According to DFT (r2SCAN), cubic PtCo$_{5}$S$_{8}$ (F$\bar{4}$3m, No. 216) has an interband part of Im ε(ω) at a photon energy of 0.5 eV of 33, an interband part of Im ε(ω) at a photon energy of 0.75 eV of 51, an interband part of Im ε(ω) at a photon energy of 1 eV of 22, an interband part of Im ε(ω) at a photon energy of 1.25 eV of 13, an interband part of Im ε(ω) at a photon energy of 1.5 eV of 14 and an interband part of Im ε(ω) at a photon energy of 2 eV of 16.

According to hybrid DFT (HSE06), cubic IrCu$_{6}$O$_{8}$Cl (Fm$\bar{3}$m, No. 225) has a calculated bandgap energy of 2.5 eV.

According to r2SCAN+rVV10, C16H11AgN4O3 (P-1) has a minimum carbon–hydrogen bond distance d$_{min}$ of 1.08 Å, a minimum carbon–nitrogen bond distance d$_{min}$ of 1.15 Å, a NN C–C separation of 1.22 Å, a minimum oxygen–nitrogen bond distance d$_{min}$ of 1.25 Å and a minimum silver–nitrogen bond distance d$_{min}$ of 2.15 Å.

According to DFT (r2SCAN), hexagonal Al$_{3}$RhSr$_{2}$ (P6$_{3}$/mmc, No. 194) has a ρλ product along the least favorable axis of 30.0 ×10⁻¹⁶ Ω m².

According to DFT (r2SCAN), orthorhombic LaSr$_{3}$B$_{24}$ (Cmmm, No. 65) has a visible light transmittance of a 10 nm film of 70 %, a width of the hyperbolic region of 0.00 eV and a mean imaginary dielectric constant ε₂ due to interband transitions at wavelengths of 800 to 2500 nm of 1.5.

As measured, PbCl2 (Pnma) has a cohesive energy of 191.2 kcal/mol, a density of 5.85 g/cm³ (cotunnite) and a formation enthalpy of -359.5 kJ/mol (at 298 K). According to r2SCAN+rVV10, orthorhombic PbCl$_{2}$ has an E above hull of 16 meV atom⁻¹, a cohesive energy of the solid of 3.36 eV atom⁻¹, a crystallographic density D$_{x}$ of 5.89 g cm⁻³ and a formation energy per atom including spin-orbit coupling of -1.340 eV atom⁻¹.

According to DFT (r2SCAN), monoclinic Au$_{2}$CuPd$_{2}$ (C2/m, No. 12) has a bulk modulus of 167 GPa.

At the DFT (r2SCAN) level, hexagonal Zr$_{3}$C$_{2}$As (P6$_{3}$/mmc, No. 194) shows an absorption cross section per unit volume of a small sphere in water from 400 to 700 nm of 15 μm²/μm³ and an absorption cross section per unit volume of a small sphere in water from 700 to 1350 nm of 6.3 μm²/μm³.

At the DFT (r2SCAN) level, tetragonal Fe$_{2}$CaAsP (I4mm, No. 107) shows a minimum iron–phosphorus bond distance d$_{min}$ of 2.28 Å, a minimum iron–arsenic bond distance d$_{min}$ of 2.41 Å and a minimum calcium–phosphorus bond distance d$_{min}$ of 3.14 Å.

According to DFT (r2SCAN), Ca8AgAl2 (Immm) has a bulk modulus of 26 GPa.

At the DFT (r2SCAN) level, tetragonal MgLa$_{2}$Ba (P4mm, No. 99) shows an absorption cross section per unit volume of a small sphere in water from 400 to 700 nm of 26 μm²/μm³ and an absorption cross section per unit volume of a small sphere in water from 700 to 1350 nm of 5.2 μm²/μm³.

According to DFT (r2SCAN), tetragonal Ni$_{2}$EuSi$_{2}$N (I4/mmm, No. 139) has an interband part of Im ε(ω) at a photon energy of 3 eV of 6.6 and an interband part of Im ε(ω) at a photon energy of 5 eV of 6.7.